Hf2Pd3Ag in P4mm, (110) surface, 7.3 Å film by DFT-r2SCAN -> calculated energy band gap 0.00 eV
Mg2PtSn in P6_3/mmc, (0001) surface plane, thickness t = 4.2 Å by DFT-HSE06 -> calculated energy band gap 0.00 eV
IrAuSn4 in P4/mmm, (101) surface plane, thickness t = 7.5 Å by HISS -> calculated energy band gap 0.00 eV
La3RhZn3Sn2 in P-62m by DFT-r2SCAN -> calculated energy band gap 0.00 eV
MgPtNiAl in F-43m by HSE03 -> calculated energy band gap 0.00 eV
WP2 in C2/m, (110) surface, 8.7 Å film by SCAN+rVV10 -> calculated energy band gap 0.00 eV; vs lab value: bulk WP2 (Cmc21): band gap 0 eV (a metal, no gap)
Ba2Mn3As2O2 in I4/mmm, (100) surface, 3.9 Å film by DFT-HSE06 (remark: not the ground state) -> calculated energy band gap 0.00 eV
LaPt in Fm-3m by OFR2 -> calculated energy band gap 0.00 eV; vs lab value: LaPt (Cmcm): band gap 0 eV (a metal, no gap)
Cu2Bi2HfO4SeS in Cmcm by SCAN0 -> calculated energy band gap 2.24 eV
TaCo in Cmcm, (010) surface, 12.4 Å film by DFT-PBEsol -> calculated energy band gap 0.00 eV
Sr2ZnPAs in Cmc21 by DFT-r2SCAN -> calculated energy band gap 0.91 eV
ordered Mg0.5Cd0.25Hg0.25Se in Cm by OFR2 -> calculated energy band gap 1.10 eV
La3Pd6Zn2Al in P-3m1, (10-10) surface plane, thickness t = 9.8 Å by HSEsol -> calculated energy band gap 0.00 eV
Co2PdNi in P-6m2, (11-20) surface plane, thickness t = 5.1 Å by DFT-HSE06 -> calculated energy band gap 0.00 eV
NbMoSe4 in C2/m, sheet, 1L by DFT (LDA) -> calculated energy band gap 0.00 eV
La2CoPtO6 in P2_1/c by DFT-HSE06 -> calculated energy band gap 2.98 eV